First-principles data

Compound & Space group & System & observed & Functional & Remark & Result \\
\hline
trigonal GeSn2C3 & P3m1 & - & - & rev-vdW-DF2 & - & density of states within about 0.2 eV of the Fermi level 0.247 states/eV per atom \\
hexagonal Ru3Co3Al2 & P-6m2 & - & - & r2SCAN & - & density of states within about 0.2 eV of the Fermi level 1.167 states/eV per atom; spin polarisation near the Fermi level -27.54 %; largest spin moment on one atom 1.683 μB \\
orthorhombic SnCaHf2O6 & Amm2 & - & - & vdW-DF & - & formation energy -3.21 eV per atom \\
w-AlN & - & biaxially strained by +0.75% in the (0001) plane & unstrained AlN (wurtzite, P63mc): band gap = 6.1 eV (0 K) & HSE03 & - & computed smallest direct gap 5.130 eV \\
monoclinic GaAlO3 & P21 & ε_[100] = -0.75%, uniaxial & - & PBEsol & - & longest distance from O to its first shell of neighbours 1.896 Å; mean transverse strain 0.137 % \\
tetragonal WSe3 & P4/mbm & biaxially strained by -1.5% in the (001) plane & - & LDA & - & computed band gap 0.00 eV \\
tetragonal Al2GaBAs4 & P-42m & - & - & PBEsol & - & electron effective mass 0.22 electron masses \\
hexagonal WS2 & P63/mmc & biaxially strained by -2.4% in the (0001) plane & WS2 (P63/mmc): highest zone-centre phonon = 438 cm⁻¹ (at 300 K, by infrared reflectance, on a pressed pellet) & r2SCAN+D3(BJ)-ATM & without LO-TO splitting & highest zone-center phonon 454 cm⁻¹ \\
rhombohedral Ga3AlP3As & R3m & biaxially strained by -4.5% in the (11-20) plane & - & PW91 & - & hole mass (harmonic mean over directions) 0.268 m_e \\
cubic VIrSi & F-43m & - & - & PBEsol & - & volume 15.4 Å³ per atom \\
trigonal Sn4S5Se3 & P3m1 & biaxially strained by +3% in the (0001) plane & - & PBE+D3(BJ) & - & hole mass (harmonic mean over directions) 0.749 m_e; energy relative to the unstrained cell 16.43 meV/atom; mean in-plane stress, positive in tension 3.621 GPa \\
tetragonal Hg2STe & P-4m2 & ε_[001] = +1%, uniaxial & - & LDA & - & volume 29.1 Å³ per atom \\